Computed values

[r2SCAN+rVV10] BaCdSiSe4 [Ama2]: net spin moment = 0.00 Bohr magnetons per atom
[HSE06 hybrid DFT] weberite-type Y3TaO7 [#20]: calculated Eg^dir = 5.43 eV
[HSE06, as a correction to r2SCAN+rVV10] Cd2OF2 [P-3m1], (0001) surface: ionization potential from the HSE06 hybrid functional = 8.33 eV, HSE06 electron affinity of the most stable surface = 5.94 eV
[r2SCAN+rVV10] BaCd4Al12Se9S12 [Pmn21]: formation energy per atom = -1.11 eV/atom
[DD-r2SCANH with spin-orbit coupling] chalcopyrite AgAlS2: calculated E_gap = 3.80 eV; vs expt.: band gap = 3.13 eV (single crystal, room-temperature gap)
[r2SCAN meta-GGA] Ag2BiCu4O8 [#65]: net spin moment = 0.00 Bohr magnetons per atom
[HSE06 hybrid DFT] BiSe2 [C2/m]: calculated Eg^dir = 1.31 eV
[r2SCAN meta-GGA] NaTi3ReRu2AlBi [#119]: elastic shear modulus = 40 GPa, Young's modulus = 103 GPa
[r2SCAN meta-GGA] Ho7FeI12 [#148], (11-20)-oriented surface: r²SCAN adsorption energy E_ads of molecularly adsorbed CH4 = -0.16 eV
[r2SCAN meta-GGA] TlHf4Zr2N7 [R-3m]: average volume per atom = 13.3 Å3/atom
[r2SCAN meta-GGA] ZnWN2 [#186]: energy cost of the most favourable interchange of two atoms of different species = 6.21 eV
[r2SCAN meta-GGA] TaMnIr2 [P4/mmm]: average volume per atom = 15.0 Å3/atom
[r2SCAN meta-GGA] Hf17Ge18 [#4]: compression modulus = 131 GPa
[r2SCAN meta-GGA] PrCo2Al [#51]: crystal density = 6.49 g/cm^3, decomposition energy ΔEd (compound minus competing phases) = 66 meV per atom, Fermi-level density of states = 0.57 per eV per atom
[HSE06+D3] In3GaN4 [#31]: net spin moment = 0.00 Bohr magnetons per atom
[r2SCAN+rVV10] Y3RhC4 [#12]: net spin moment = 0.00 Bohr magnetons per atom
[r2SCAN meta-GGA] ScNiC2 [Amm2]: formation energy per atom = -0.39 eV/atom
[r2SCAN meta-GGA] AcTh2NbO8 [#121], (110)-oriented surface: specific surface energy = 1.14 J/m²
[HSE06 hybrid DFT] BeSiN2 [#33]: high-frequency dielectric constant = 4.25, min. optical phonon freq. (Γ point) = 157 cm^-1, frequency of the highest optical mode at the Γ point (LO–TO splitting included) = 1111 cm^-1
[r2SCAN meta-GGA] wurtzite-kesterite Ag2ZnSiS4: crystal density = 4.36 g/cm^3, decomposition energy ΔEd (compound minus competing phases) = -15 meV per atom, energy of cohesion = 3.58 eV/atom; vs expt.: density = 4.366 g/cm³ (monoclinic, calculated from X-ray cell)
[r2SCAN meta-GGA] Ba24(BO3)8P7F [#8]: formation energy per atom = -2.53 eV/atom
[r2SCAN meta-GGA] RbScO2 [#194]: crystal density = 4.61 g/cm^3, decomposition energy ΔEd (compound minus competing phases) = -27 meV per atom, energy of cohesion = 5.55 eV/atom
[r2SCAN meta-GGA] Na2ReO4 [#139], (112)-oriented surface (remark: perhaps lowered by a distortion): specific surface energy = 0.61 J/m²
[r2SCAN meta-GGA] BaPbGaTaO6 [#216]: crystal density = 8.94 g/cm^3, energy of cohesion = 5.81 eV/atom